Computed values

cubic perovskite lithium barium fluoride
functional: DFT (PBE)
atomic volume: 13.1 Å³ per atom

Bi6Cu3S10I (Pnma, orthorhombic)
functional: SCAN
atomic volume: 24.1 Å³ per atom
lab value: volume 23.98 Å³/atom (296 K, diffraction)

UO (Fm-3m)
functional: HSEsol
atomic volume: 14.2 Å³ per atom
lab value: volume 14.89 Å³/atom (diffraction)

hexagonal Mn3Ge (P63/mmc, hexagonal)
functional: HSE06+D3
atomic volume: 15.4 Å³ per atom

filled skutterudite LaOs4Sb12
functional: PBE0
atomic volume: 23.7 Å³ per atom

Rb2AgVS4 (Fddd, orthorhombic)
functional: r2SCAN+D3
atomic volume: 27.4 Å³ per atom
lab value: volume 28.16 Å³/atom (diffraction)

C14 Laves phase TiCr2
functional: hybrid DFT (HSE06)
atomic volume: 16.5 Å³ per atom
lab value: volume 14.05 Å³/atom (diffraction)

K2Ca(CO3)2 (R-3m, rhombohedral)
functional: r2SCAN0
atomic volume: 13.5 Å³ per atom
lab value: volume 13.83 Å³/atom (diffraction)

CdSb-type zinc monoarsenide
functional: hybrid DFT (HSE06)
atomic volume: 19.7 Å³ per atom
lab value: volume 19.49 Å³/atom (300 K, diffraction)

MoPt2-type VPt2 (Immm)
functional: MS2
atomic volume: 14.3 Å³ per atom
lab value: volume 14.39 Å³/atom (diffraction)

KIn(TeO3)2 (Pnma, orthorhombic)
functional: HSEsol
atomic volume: 15.7 Å³ per atom
lab value: volume 16.01 Å³/atom (298 K, diffraction)

monoclinic chromium trichloride
functional: BEEF-vdW
atomic volume: 24.6 Å³ per atom
lab value: CrCl3 (P3212): volume 22.60 Å³/atom (diffraction)

ilmenite ferrous titanate
functional: vdW-DF-cx
atomic volume: 10.2 Å³ per atom
lab value: volume 10.53 Å³/atom (diffraction)

LaVI5O16 (P21/c, monoclinic)
functional: B3LYP
atomic volume: 16.5 Å³ per atom
lab value: volume 15.52 Å³/atom (293 K, diffraction)

Ta2AlC MAX phase (P63/mmc, hexagonal)
functional: r2SCANh
atomic volume: 14.2 Å³ per atom

orthorhombic BWO (Pca21, orthorhombic)
functional: r2SCAN+D4
atomic volume: 13.6 Å³ per atom
lab value: volume 13.55 Å³/atom (diffraction)

B2 ZrRu (Pm-3m)
functional: rVV10
atomic volume: 17.9 Å³ per atom
lab value: volume 17.16 Å³/atom (diffraction)

Tl2Hg3Te4 (C2/c, monoclinic)
functional: RPBE
remark: it relaxed far from the starting structure
atomic volume: 53.3 Å³ per atom
lab value: volume 31.42 Å³/atom (293 K, diffraction)

xenotime-type lutetium orthophosphate
functional: BLYP
atomic volume: 12.1 Å³ per atom
lab value: volume 11.44 Å³/atom (298 K, diffraction)

HoNiSb (F-43m, cubic)
functional: HSEsol
atomic volume: 20.0 Å³ per atom
lab value: volume 20.74 Å³/atom (diffraction)

Tl2Hg3S4 (C2/c, monoclinic)
functional: r2SCAN0
atomic volume: 26.9 Å³ per atom
lab value: volume 25.07 Å³/atom (293 K, diffraction)

B20 RuGe (P213)
functional: r2SCAN0
atomic volume: 13.9 Å³ per atom

Heusler Ni2VGa
functional: PET-OMATPES (a learned potential that was trained on r2SCAN), at its own relaxed structure and not DFT's
atomic volume: 11.8 Å³ per atom
lab value: volume 12.23 Å³/atom (diffraction)

LiIn (Fd-3m, cubic)
functional: BLYP
atomic volume: 21.8 Å³ per atom
lab value: volume 19.53 Å³/atom (diffraction)